compound & space group & case & functional & remark & result & lab value \\
\hline
zinc-blende TiC & F-43m & - & PET-OMAD-S (machine-learned potential) & - & cell volume per atom 12.9 Å³ per atom & TiC (Fm-3m): volume = 10.13 Å³/atom (diffraction) \\
Hf$_{3}$Sn$_{3}$N$_{8}$ & R-3m & keeping the Ge$_{3}$Sn$_{3}$N$_{8}$ lattice & GGA-PBEsol & - & average distance from each atom to its closest neighbor 2.010 angstrom; average distance from the Hf site to its first coordination shell 2.034 angstrom & - \\
YAgOS & I-4m2 & - & GGA-PBE & - & calculated energy band gap 0.00 eV & - \\
CoNiGeSi & Pmm2 & +0.8% strain applied along the [001] axis & GGA-PBEsol & - & lattice parameter along the a axis 2.962 angstrom; lattice constant b 3.341 angstrom; c 4.792 angstrom; D$_{calc}$ 7.646 g/cm^3; average distance from each atom to its closest neighbor 2.364 angstrom; minimum distance from Co to its nearest neighbors 2.345 angstrom & - \\
WSSe & P-3m1 & -1.2% strain applied along the [1-100] axis & PET-MAD-S 1.6+D3(BJ) (machine-learned potential) & - & cell volume per atom 19.2 Å³ per atom & - \\
Mn$_{3}$GaN & Pm-3m & FM & r²SCAN & - & magnetization M 1.55 μ_B/atom & - \\
A15 Nb$_{3}$Au & - & - & GGA-PBEsol & - & electronic density of states near the Fermi level (within about 0.2 eV) 1.384 states/eV per atom & - \\
PbSrHf2O6 & Amm2 & - & GGA-PBEsol & doubtful: it includes the strain energy of another functional's geometry & heat of formation -2.96 eV per atom & - \\
ordered Al$_{0.25}$Ga$_{0.75}$N & P3m1 & -2.25% strain applied along the [11-20] axis & GFN1-xTB (tight binding) & without LO-TO splitting & highest optical phonon frequency at Γ 525 cm⁻¹ & - \\
Ba2CoMoO6 & Fm-3m & - & GGA-PBEsol & - & electronic density of states near the Fermi level (within about 0.2 eV) 0.430 states/eV per atom; spin polarisation in the vicinity of the Fermi level -99.47 %; largest on-site spin moment 2.586 μB & ordered moment = 2 μB (for Co, 4 K, neutron diffraction) \\
MgSn2SSe2 & P-3m1 & - & GGA-PBE & - & compression modulus 54 GPa & - \\
CuGaSe$_{2}$ & P4/mmm & [001] axis strained by +3%, remaining dimensions unchanged & GGA-PBE & - & electronic density of states near the Fermi level (within about 0.2 eV) 0.425 states/eV per atom; ⟨v$_{F}$⟩ 7.220 10⁵ m/s & - \\
VNbMo2O10 & P4mm & - & LAK & - & magnetization M 0.00 μ_B/atom & - \\
Ag2NiSn & Pmmn & at 20 GPa & WC & - & electronic density of states near the Fermi level (within about 0.2 eV) 0.359 states/eV per atom & - \\
SrHfS$_{3}$ & Pm-3m & - & GGA-PBE & - & hole effective mass m$_{h}$* harmonically averaged over directions 0.589 m_0; Hill-averaged shear modulus G$_{H}$ 41.08 GPa; E$_{Hill}$ 105.0 GPa; C11 157.9 GPa; C12 39.28 GPa & - \\
rock-salt SnSe & Fm-3m & +1.2% biaxial strain in the (110) plane & rSCAN & - & cell volume per atom 27.5 Å³ per atom & unstrained SnSe (Fm-3m): volume = 27.27 Å³/atom (diffraction) \\